Crystal & Space group & Case & Theory & Remark & Result & measured \\
\hline
Al3NAs2 & I-4m2 & at 4 GPa & r²SCAN & without LO-TO splitting & highest Γ-point phonon frequency 529 1/cm & - \\
ThCr2Si2-type SrCo$_2$Si$_2$ & I4/mmm & - & MACE-MPA-0 (machine-learned potential) & - & V/N 16.8 Å3/atom & - \\
wurtzite indium monophosphide & - & biaxially strained by -2.4% in the (11$\bar{2}$0) plane & WC & - & V/N 24.6 Å3/atom & unstrained InP (F-43m): volume 25.27 Å³/atom (diffraction) \\
RbRhTe$_2$ & R$\bar{3}$m & same cell size and shape as KRhTe$_2$ & WC & - & computed E$_{gap}$ 0.53 eV & - \\
SrPdZnGa & Cm & - & vdW-DF2 & - & DOS within ~0.4 eV of E$_F$ 0.532 states/eV per atom & - \\
GaAl$_2$PSb$_2$ & P3m1 & - & PET-OMAD-S (machine-learned potential) & - & incompressibility 58 GPa & - \\
In$_2$Al$_2$P$_3$As & Fmm2 & - & PBEsol & - & computed E$_{gap}$ 1.28 eV & - \\
BaRaCaWO$_6$ & F$\bar{4}$3m & - & PBEsol+D3(BJ) & - & lowest optical phonon frequency at Γ (imaginary shown as negative) -67.30 1/cm; orientationally averaged electronic relative permittivity ε$_r$,∞ 4.626; mean long-wavelength refractive index 2.151; signed birefringence (n$_ε$ − n$_ω$) 0.000 & - \\
half-Heusler NbFeBi & - & - & PET-OMat-S+D3(BJ) (machine-learned potential) & - & lowest optical phonon frequency at Γ (imaginary shown as negative) 186.1 1/cm; isotropic average of the lattice thermal conductivity tensor at 300 K 21.84 W/(m·K); orientation-averaged phonon thermal conductivity at 300 K for isotopically pure material 21.87 W/(m·K) & - \\
Hf$_4$N & Pm$\bar{3}$m & - & PBEsol+SOC & - & lowest optical phonon frequency at Γ (imaginary shown as negative) 120.2 1/cm & - \\
Ba$_2$CuNiO$_4$ & C2/m & - & HSE06 & - & lowest optical phonon frequency at Γ (imaginary shown as negative) 25.23 1/cm & - \\
Sn$_3$Si$_2$ & I4$_1$/amd & - & GFN1-xTB (tight binding) & - & lowest optical phonon frequency at Γ (imaginary shown as negative) 19.18 1/cm & - \\
BaPt$_2$Li$_4$ & I4/mmm & - & HSE03 & - & V/N 17.6 Å3/atom & - \\
CaYC$_4$ & Cmmm & - & N12 & - & V/N 14.0 Å3/atom & - \\
Sr$_2$Mg$_2$PdPtSi$_4$ & C222 & - & SCAN & doubtful: it includes the strain energy of another functional's geometry & heat of formation -0.65 eV atom⁻¹ & - \\
Ca$_3$Ga$_2$As$_4$ & C2/c & - & MACE-MPA-0 (machine-learned potential) & - & heat of formation -0.86 eV atom⁻¹ & - \\
MgCd2Se3 & P-3m1 & - & HSE06 & - & computed direct gap E$_g$,dir 1.682 eV & - \\
chalcopyrite silver aluminum ditelluride & - & - & r²SCAN+SOC & - & V/N 30.7 Å3/atom & volume 29.31 Å³/atom (diffraction) \\
Ti$_4$TaNbMo$_6$ & Cm & - & PBEsol & - & heat of formation -0.13 eV atom⁻¹ & - \\
Ti$_4$FeNi & P4/mmm & - & PET-OMat-S (machine-learned potential) & - & incompressibility 140 GPa & - \\
Fr$_2$WOCl$_5$ & I4mm & biaxially strained by +3% in the (001) plane & HSE12 & - & V/N 33.6 Å3/atom & - \\
CdMg$_2$SeTe$_2$ & C222 & - & PBEsol+D3 & - & computed direct gap E$_g$,dir 0.717 eV & - \\
ScSbSe & P4/nmm & +1.5% uniaxial strain along [001] & HSE06 & - & DOS within ~0.2 eV of E$_F$ 0.344 states/eV per atom; E$_{strain}$ 1.474 meV/atom; uniaxial stress (tension positive) 1.413 GPa & - \\
LiSc2BiO6 & R3 & at 8 GPa & vdW-DF-cx & - & computed direct gap E$_g$,dir 1.632 eV & - \\
TiAgZn$_2$ & Fm$\bar{3}$m & same cell size and shape as ZrAgZn$_2$ & PBEsol+SOC & - & DOS within ~0.2 eV of E$_F$ 0.674 states/eV per atom; average band velocity magnitude at E$_F$ 3.143 10⁵ m/s & - \\
Cd$_5$HgSe$_4$Te$_2$ & P3m1 & - & PET-OMat-S (machine-learned potential) & - & second-order elastic constant C$_{44}$ 12.29 GPa; VRH Poisson's ratio 0.342; longitudinal wave velocity of the polycrystalline aggregate 3.196 km s⁻¹; polycrystalline shear wave velocity 1.566 km s⁻¹; Debye temperature Θ$_D$ from the average sound velocity 164.7 K & - \\
TaVIr$_2$O$_8$ & Immm & biaxially strained by -0.5% in the (001) plane & HISS & - & computed E$_{gap}$ 0.00 eV & - \\
Mn$_2$InGe & I4mm & - & WC & doubtful: the result may owe much to the strain of another method's geometry & DOS within ~0.2 eV of E$_F$ 0.722 states/eV per atom; average band velocity magnitude at E$_F$ 3.718 10⁵ m/s; spin polarisation near the Fermi level -19.96 %; highest spin moment of any atom 3.262 μ_B & - \\
CsKCaBrI$_3$ & Imm2 & - & HSE06 & - & computed E$_{gap}$ 4.71 eV & - \\
InScAu$_2$Si$_2$ & P$\bar{6}$m2 & - & OFR2 & - & heat of formation -0.42 eV atom⁻¹ & - \\
strontium diiodide & R$\bar{3}$m & - & rVV10 & - & lowest optical phonon frequency at Γ (imaginary shown as negative) 70.73 1/cm & - \\
Mg4SnSiO8 & P3m1 & - & r²SCAN & - & lowest optical phonon frequency at Γ (imaginary shown as negative) 103.2 1/cm; isotropic average of the lattice thermal conductivity tensor at 300 K 3.018 W/(m·K); in-plane (⊥ c) lattice thermal conductivity at 300 K 2.715 W/(m·K); c-axis κ$_{lat}$ at 300 K 3.625 W/(m·K); orientation-averaged phonon thermal conductivity at 300 K for isotopically pure material 3.041 W/(m·K) & - \\